| Compound | Space group | Case | Functional | Remark | Electron affinity [eV] | observed |
|---|---|---|---|---|---|---|
| InBP2 | P3m1 | (11-20) surface, 7.2 Å film | PBEsol | - | 4.31 | - |
| β-gallium oxide (100) surface | C2/m | 17.9 Å thick film | r²SCAN+rVV10 | - | 4.53 | electron affinity 4 eV (single crystal, (100) face, photoemission spectroscopy) |
| Mg₃SeTe₂ (101̄0) surface | P6₃mc | 7.8 Å thick film | vdW-DF2 | - | 3.45 | - |
| beta-gallium selenide | P6₃/mmc | freestanding sheet, thickness of 4 layers | MS2 | - | 3.84 | GaSe (phase not stated): electron affinity 3.35 eV |
| Bi₆TeS₅Se₃ | - | freestanding sheet | HSE06 | - | 4.95 | - |
| BN | P-6m2 | sheet, 1 layer | r²SCAN+rVV10 | - | 0.86 | BN (cubic, F-43m): electron affinity -0.3 eV |
| α-quartz SiO2 | P3121 | (0001) surface, 7.4 Å film | PBE | - | 4.92 | SiO2 (amorphous): electron affinity 0.9 eV (300 K, approximate) |
| TiPtSi (010) surface | Pnma | 3.8 Å thick film | HSEsol | - | 4.37 | - |
| chalcopyrite MgSnP₂ (110) surface | - | 4.2 Å thick film | PBE | - | 4.13 | - |
| 2H-SnS2 | P-3m1 | sheet, 2 layers | LDA | - | 5.54 | SnS2 (P-3m1): electron affinity 4.16 eV (single crystal, 300 K, slight surface contamination, possible band bending, XPS and IPES) |
| yttrium hafnate (Y₂Hf₂O₇) | C2/m | (010) face, 14.1 Å thick film | HSE03 | - | 1.74 | - |
| GaInAsSb (112̄0) surface | R3m | 6.6 Å thick film | PBEsol | - | 4.57 | - |
| ilmenite-type zinc metagermanate (112̄0) surface | - | 7.5 Å thick film | r2SCAN | - | 4.97 | - |
| Ge₅Si (010) surface | Imm2 | H-passivated thin film, t = 6.1 Å | HSE06@PBE | - | 3.22 | - |
| rock-salt lead selenide (110) surface | - | 11.0 Å thick film | HSE06 | - | 4.20 | PbSe (Fm-3m): electron affinity 4.2 eV |
| ordered Ge₀.₅Si₀.₅O₂ (010) surface | Cmmm | 12.3 Å thick film | HSE06@PBE | - | 4.93 | - |
| Cd2HgS2Te | P3m1 | (11-20) surface, 4.3 Å film | PW91 | - | 3.89 | - |
| Si₂CN₄ (100) surface | Aea2 | 11.1 Å thick film | PBE0@PBE | - | 1.97 | - |
| TaReS4 | Pm | sheet, 2 layers | PBE+D3(BJ) | doubtful | 4.46 | - |
| ZnSn₂O₅ (001) surface | Cmcm | 10.3 Å thick film | revTPSS | - | 5.60 | - |
| titanium orthosilicate (TiSiO₄) | Cmmm | (010) face, 12.7 Å thick film | PBE | - | 6.52 | - |
| GeSb2SeTe3 | R3m | sheet, 1 layer | rev-vdW-DF2 | doubtful | 5.04 | - |
| Cd₅S₂SeTe₂ (112̄0) surface | R3m | 6.5 Å thick film | PBEsol | - | 4.03 | - |
| LiBaGaP2 | I-4m2 | (100) surface, 4.0 Å film | PBE | - | 2.58 | - |
| hexagonal gallium phosphide (101̄0) surface | - | 6.7 Å thick film | r2SCAN | - | 3.77 | GaP (cubic, F-43m): electron affinity 4 eV |
| Hf₃ZrSe₅S₃ | - | freestanding sheet | r2SCAN | - | 5.13 | - |
| FeOCl | Pmmn | sheet, 2 layers | LDA+U | doubtful | 6.04 | - |
| ordered CdS₀.₆Se₀.₄ (100) surface | I4̄m2 | 4.2 Å thick film | LDA | - | 4.00 | - |
| rhombohedral chromium tribromide | - | freestanding sheet, layer count 1 | r²SCAN+rVV10 | - | 4.80 | - |
| delafossite silver aluminate (112̄0) surface | R3̄m | 8.7 Å thick film | PBE | - | 3.85 | - |
| TaVO₅ (100) surface | Pmn2₁ | 7.5 Å thick film | revPBE | - | 4.54 | - |
| orthorhombic MgGeN2 | Pna21 | (100) surface, 8.2 Å film | HSE06@PBE | - | 3.14 | - |